Calculated properties

Formula & Space group & Case & Functional & Remark & Average volume per atom [Å^3/atom] & observed \\
\hline
OSbSe & No. 139 & - & LDA & - & 18.9 & - \\
cubic gallium(III) antimonide & - & - & PBEsol & - & 28.6 & - \\
RbScGeCl6 & P312 & -0.75% biaxial strain in the (10-10) plane & MACE-MPA-0 (machine-learned potential) & - & 32.7 & - \\
C2LaTa & No. 166 & - & LDA & - & 14.0 & - \\
Mg2NiZn3 & No. 166 & - & LDA & - & 14.3 & - \\
orthorhombic copper metagermanate & No. 51 & ε_biax = +1% in the (001) plane & HSE06+D3(BJ) & not the ground state & 11.9 & unstrained CuGeO3 (Pmma): volume = 11.98 Å³/atom (diffraction) \\
CGe3Pb4 & No. 115 & - & r2SCAN & - & 28.4 & - \\
CoNiP & No. 129 & - & vdW-DF2 & - & 12.2 & - \\
Ga3Pd2 & No. 164 & - & HSE06 & - & 16.3 & - \\
Hf2RuZn & P4/mmm & - & PET-OMAD-S (machine-learned potential) & - & 17.1 & - \\
GeW3 & No. 123 & - & PBEsol & - & 15.3 & - \\
Mo2Si3Ti & No. 38 & uniaxially strained by -1.5% along [010] & rev-vdW-DF2 & - & 14.2 & - \\
Cs3Ag3As2 & R-3m & - & PBEsol & - & 31.7 & - \\
CuBS2 & I-42d & - & LDA & - & 13.5 & - \\
K2YBiSe2S2 & P2/m & - & r2SCAN & - & 28.3 & - \\
MnO6SnSr2 & No. 87 & ε_biax = -2.4% in the (001) plane & r2SCAN+rVV10 & - & 11.6 & - \\